| Compound | Symmetry | experimental value | Theory | Remark | ħω_p,c [eV] |
|---|---|---|---|---|---|
| WC-type niobium nitride | P-6m2 | NbN (Fm-3m): plasma energy 9.15 eV (film, Drude-Lorentz fit to a published dielectric function) | PBE+rVV10L | doubtful | 1.349 |